Computed values

formula, symmetry, system, method, remark, result, measured
NbNi₂Si₂, "I4/mmm, #139", -, GGA-PBEsol, without LO-TO splitting, highest-frequency Γ mode without LO–TO splitting 552 cm⁻¹, -
Cd₅SSe₂Te₂, "R3m, #160", -, GGA-PBEsol, -, lowest optical-branch frequency at the BZ center (negative for an imaginary mode) 20.69 cm⁻¹; direction-averaged lattice contribution to the thermal conductivity at 300 K 3.734 W/m-K; phonon thermal conductivity κph in the plane normal to c at 300 K 4.060 W/m-K; direction-averaged lattice contribution to the thermal conductivity at 300 K with every element isotopically pure 3.776 W/m-K, -
CaMgSn, "Pnma, #62", -, PET-OMAD-S (machine-learned potential), -, volume per atom 26.2 Å³/atom, volume = 26.68 Å³/atom (diffraction)
HfCo2In, Fm-3m, -, r2SCAN+rVV10, -, volume per atom 14.8 Å³/atom, -
Na₂NiZnO₄, "P2/m, #10", uniaxial strain ∥ [100]: +1.2%, vdW-DF-C09, -, electronic DOS in a window of about ±0.2 eV centered on the Fermi energy 0.313 states/eV per atom, -
Ni3PdSi8, Pm-3m, -, HSE, -, volume per atom 13.7 Å³/atom, -
LaAuCu4, F-43m, -, r²SCAN, -, electrical resistivity at 300 K 27.8 micro-ohm cm, -
AgInGe₂O₆, "R3, #146", -, SevenNet-0 (machine-learned potential), -, single-crystal elastic constant C44 46.32 GPa; ν (Hill average) 0.306; vL (polycrystal) 5.380 km/s; transverse elastic wave velocity in the polycrystal 2.844 km/s; θD from the mean sound velocity 424.4 K, -
CsInI₂, "C2/c, #15", -, PET-OMat-S (machine-learned potential), -, lowest optical-branch frequency at the BZ center (negative for an imaginary mode) 19.43 cm⁻¹, -
TiTe₃, "P4/mmm, #123", -, SCAN, -, formation energy from the elements -0.19 eV/atom, -
BaSc₂Mg, "Fm3̄m, #225", -, rev-vdW-DF2, -, electronic DOS in a window of about ±0.2 eV centered on the Fermi energy 2.193 states/eV per atom; average Fermi velocity 1.546 10⁵ m/s, -
chalcopyrite CdGeP2, I-42d, -3% biaxial strain in the (110) plane, GGA-PBEsol, -, ΔE vs. the undeformed cell 17.78 meV per atom; average in-plane stress (tensile positive) -4.324 GPa, -